DFT results

According to r2SCANh, ordered HgS₀.₅Te₀.₅ (space group P3m1) (remark: doubtful: the k-mesh, or the interpolation on it, may be too coarse) has a computed smallest direct gap of 0.273 eV.

At the r2SCAN level, Mg5Cd2O7 (space group C2/m) shows a computed smallest direct gap of 3.125 eV.

At the PBE+D3 level, AlN (space group F-43m) shows a computed smallest direct gap of 4.064 eV. Experimentally, AlN (F-43m) has a smallest direct gap of 5.93 eV (film, spectroscopic ellipsometry).

At the HSE06@PBE level, Y₂LuO₄Cl (space group P4/mmm) shows a computed smallest direct gap of 3.842 eV.

According to B3LYP, Mo₂SSe₂Te (space group P3m1) (uniaxial [0001] strain of -2.25%) has a computed smallest direct gap of 1.605 eV.

At the PBEsol0 level, ZB InP (+1.5% equibiaxial strain in (001)) shows a computed smallest direct gap of 1.749 eV. Measurements on unstrained InP (zincblende, F-43m) find a band gap of 1.29 eV (300 K).

At the PBE0 level, TiCaSiO₅ (space group C2/c) shows a computed smallest direct gap of 5.519 eV.

At the rSCAN level, ordered Mg₀.₆Zn₀.₄O (space group Immm) shows a computed smallest direct gap of 3.721 eV.

At the PBEsol+D3(BJ) level, InGa2AlSe6 (space group Cm) shows a computed smallest direct gap of 0.406 eV.

At the HSE06@PBE level, Y2Ga2AlInN6 (space group P1) (-0.75% uniaxial strain along [001]) shows a computed smallest direct gap of 3.648 eV.

At the r2SCANh level, Sn₃TiS₅Se₃ (space group Pm) (remark: doubtful: the step to a band edge, which was taken from another method's bands, may not hold here) shows a computed smallest direct gap of 0.888 eV.

At the PBE0@PBE level, Ba2ZrPbO6 (space group Fm-3m) (+0.75% biaxial strain in the (111) plane) shows a computed smallest direct gap of 4.595 eV.

At the rev-vdW-DF2 level, orthorhombic SiSe₂ (+0.75% equibiaxial strain in (001)) shows a computed smallest direct gap of 1.674 eV.

At the LDA level, ZnSnO2 (space group P4/nmm) shows a computed smallest direct gap of 1.404 eV.

According to GW (G0W0@PBEsol), ordered Sn₀.₅Ge₀.₅Se (space group Pmc2₁) (-0.75% equibiaxial strain in (001)) has a computed smallest direct gap of 1.132 eV.

At the PBE0 level, Hg2SSe (space group P3m1) (remark: doubtful: the run may have ended in a false, metastable or unconverged electronic or spin state) shows a computed smallest direct gap of 0.558 eV.

At the r2SCAN+rVV10 level, wurtzite GaN (space group P6₃mc) shows a computed smallest direct gap of 2.315 eV. Experiment gives it a band gap of 3.4 eV (wurtzite, optical).

According to HSEsol, PbZrO3 (space group Amm2) (+2.4% biaxial strain in the (001) plane, other dimensions held) has a computed smallest direct gap of 3.902 eV.

According to HSE06@PBE, Ga₂CaP₂ (space group P6₃/mmc) (+0.8% equibiaxial strain in (0001)) has a computed smallest direct gap of 1.150 eV.

At the HSE06 level, SiO₂ (space group C2/c) shows a computed smallest direct gap of 7.336 eV. When SiO2 (P42/mnm) is measured, the optical gap is 8.75 eV (single crystal, 290 K, optical absorption threshold).

At the HSE06@PBE level, BiNaSe₂ (space group R3̄m) shows a computed smallest direct gap of 1.798 eV.

At the PBE level, ordered Ge₀.₅Si₀.₅O₂ (space group P2₁/c) shows a computed smallest direct gap of 2.648 eV.

At the HSE06@PBE level, SnSi4C5 (space group P3m1) shows a computed smallest direct gap of 3.394 eV.

At the PBEsol+D3 level, InGaTe2 (space group P-6m2) (+0.8% biaxial strain in the (0001) plane) (remark: doubtful: the gap is so narrow that the bands may be crossed or inverted) shows a computed smallest direct gap of 0.076 eV.